First-principles data

| crystal | symmetry | system | method | remark | result | experimental value |
|---|---|---|---|---|---|---|
| Co$_{3}$RuB$_{5}$ | Cmcm, orthorhombic | pair: Co Ru | a learned potential, in random cells that it relaxed and DFT didn't | - | MLIP ordering energy (MLIP-relaxed cells, no DFT relaxation) 14 meV per atom | - |
| V$_{2}$RhIr | Amm2, orthorhombic | - | DFT-r2SCAN | the magnetic order is undecided | magnetic moment 0.00 μB per atom | - |
| MgWO4 | C2/m | - | r2SCANh | - | volume 13.4 Å³/atom | MgWO4 (P2/c): volume = 11.00 Å³/atom (diffraction) |
| Bi$_{3}$Fe$_{5}$O$_{12}$ | R3c, rhombohedral | double counting: following, bands: pbesol, kelvin: 600, wavelength: 633 | PBEsol+DMFT at 600 K with no U on the anions, paramagnetic, at long wavelengths | - | zero-frequency electronic refractive index n(0) within DMFT 2.37 | - |
| Pb$_{4}$Lu$_{2}$O$_{7}$ | Iba2, orthorhombic | - | DFT-r2SCAN | - | crystallographic density D$_{x}$ 8.83 g/cm^3; energy relative to competing phases 47 meV per atom; E$_{coh}$ 5.27 eV/atom | - |
| (11-20) AgNbO$_{3}$ surface | R3c, rhombohedral | - | DFT-r2SCAN | - | ionization potential 6.38 eV | - |
| HfSnS2 | P63/mmc | - | r2SCAN+rVV10 | - | ΔE$_{f}$ -1.20 eV/atom | - |
| K$_{2}$Na$_{2}$Ca$_{2}$Hg$_{2}$BiSbAs$_{2}$ | Pmn2$_{1}$, orthorhombic | - | DFT-r2SCAN | - | incompressibility 31 GPa | - |
| Zr$_{3}$Nb$_{2}$Os$_{3}$ | P6$_{3}$/mcm, hexagonal | - | r2SCAN with the coupling to phonons | - | linear specific heat coefficient at the r2SCAN level 26.12 mJ/(mol K²) | - |
| (210) Mg$_{2}$NiGa surface | F-43m, cubic | spin-unpolarized | DFT-r2SCAN | - | surface energy per unit area 0.71 J/m² | - |
| LaGaAs2 | Cmc21 | - | r2SCAN, of the electrons alone, at long wavelengths | - | refractive index anisotropy (Δn) 0.570; n 3.861 | - |
| MgZn$_{4}$InAlO$_{8}$ | P2$_{1}$/c, monoclinic | - | DFT-r2SCAN | - | energy separation to the next conduction band at the CBM 1.07 eV; minimum splitting between the top two valence bands near the VBM 0.00 eV; effective hole mass m$_{h}$* along the direction of smallest mass 1.50 m0; abs(E$_{v}$↑ − E$_{v}$↓) 0.00 eV; vertical energy spacing from the valence band edge to the next band below 0.01 eV | - |
| KPb$_{2}$MgZnV$_{3}$O$_{12}$ | Ibca, orthorhombic | - | r2SCAN+U | - | crystallographic density D$_{x}$ 5.56 g/cm^3; energy relative to competing phases 7 meV per atom | - |
| LiZn$_{2}$GeO$_{4}$ | I-42m, tetragonal | - | DFT-PBEsol | - | ω$_{log}$ 27.5 meV; London penetration depth λ$_{L}$ in the clean limit 79 nm; clean-limit coherence length 51 nm; superconducting gap variation over the Fermi surface 22 %; twice the first moment of the Eliashberg function α²F(ω) 733 meV² | - |
| CuSiP$_{2}$ | I-42d, tetragonal | - | DFT-r2SCAN | - | ΔE$_{f}$ -0.17 eV/atom | - |
| LaIr$_{2}$ | Fd-3m, cubic | - | Meep, on r2SCAN | - | photomask dense-line image contrast 92.8 %; mask ΔBF between two pitches 9.9 nm | - |